Simulation summary

crystal; space group; system; expt.; theory; remark; atomic volume [Å^3/atom]
NaLiGe4O6; P-3m1; -; -; SevenNet-0 (machine-learned potential); -; 13.0
Gd3Co2Sn7 intermetallic; #2; -; -; PBE+U; -; 23.6
AgNi2Al; P3m1; -3.6% biaxial strain in the (10-10) plane; -; EAM (force field); -; 13.7
Mg3SeTe2; #156; -; -; DFT-PBE; -; 31.8
HfSeTe; #12; -0.5% uniaxial strain parallel to [010]; -; PBE+D3(BJ); -; 26.7
scandium zinc indium oxide (ScZnInO4); #160; -1.6% uniaxial strain parallel to [11-20]; -; DFT-PBEsol; -; 12.5
SnAg2Ga; Fm-3m; at 12 GPa; -; DFT (LDA); -; 16.9
zirconium titanium selenide (ZrTiSe4); #119; -; ZrTiSe4 (P2/m): volume 23.13 Å³/atom (diffraction); DFT (LDA); -; 22.7
monoclinic ZrO2; #14; -2% isotropic strain within the (001) plane; unstrained ZrO2 (P21/c): volume 11.73 Å³/atom (298 K, diffraction); rigid-ion Morse (force field); -; 11.7
zirconium vanadium selenide (ZrVSe4); #123; -; -; PET-OMat-S (machine-learned potential); -; 22.1
HfSiC2; P3m1; -3% biaxial strain in the (0001) plane; -; PET-MAD-S 1.6 (machine-learned potential); -; 12.5
AuO4I; #121; -; -; revPBE+D3(BJ); -; 16.8
magnesium zinc oxide (MgZnO2); #156; -; -; DFT (LDA); -; 11.5
HfZrCuAl; F-43m; -; -; PET-OMat-S (machine-learned potential); -; 18.4
Pt3Cd3Ga2 intermetallic; #25; under 16 GPa pressure; -; PET-MAD-S 1.6 (machine-learned potential); -; 15.3
TiGe3C4; P3m1; -; -; GFN1-xTB (tight binding); -; 12.2
alpha-quartz SiO2; -; -; volume 12.56 Å³/atom (diffraction); DFT (r2SCAN); -; 12.7
TiCoCu2 intermetallic; #99; under 4.5 GPa pressure; -; PET-OMAD-S (machine-learned potential); -; 11.8
Ga2PSb; #156; -; -; DFT-PBEsol; -; 24.2
RuCu4 intermetallic; #166; -; -; DFT-PBEsol; -; 11.9
hexagonal K3Sb; -; -1% isotropic strain within the (0001) plane; unstrained K3Sb (P63/mmc): volume 42.02 Å³/atom (diffraction); SevenNet-l3i5 (machine-learned potential); -; 43.2
AgCl; F-43m; -; AgCl (Fm-3m): volume 21.33 Å³/atom (diffraction); DFT-PBEsol; -; 25.0
strontium manganese oxide (Sr2Mn2O5); #55; +0.75% isotropic strain within the (010) plane; unstrained Sr2Mn2O5 (Pbam): volume 12.58 Å³/atom (diffraction); DFT-PBEsol; not the ground state; 12.6
InGaSeTe; #8; -; -; PBE+D3(BJ); -; 29.4
chalcopyrite BeSiN2; #122; -; BeSiN2 (Pna21): volume 8.36 Å³/atom (diffraction); DFT-PBEsol; -; 8.3
magnesium scandium carbide (MgSc2C2); #187; -; -; DFT-PBE; -; 15.7
Co3Al intermetallic; #164; -; -; MACE-MPA-0 (machine-learned potential); -; 11.7
lithium rhodium fluoride (LiRhF6); #148; -; volume 12.33 Å³/atom (diffraction); DFT-PBE; -; 13.3
Cs6OCl4; #167; -1% uniaxial strain parallel to [0001]; unstrained Cs6OCl4 (R-3c): volume 38.18 Å³/atom (diffraction); DFT-PBEsol; -; 37.2
TiCuAl2 intermetallic; #44; +1.5% uniaxial strain parallel to [010]; -; DFT-PBEsol; -; 14.8
lithium hafnium tungsten oxide (Li2HfWO6); #146; -; -; DFT-PBE; -; 10.9
La7Pt3 intermetallic; #186; -; -; DFT (r2SCAN); -; 30.7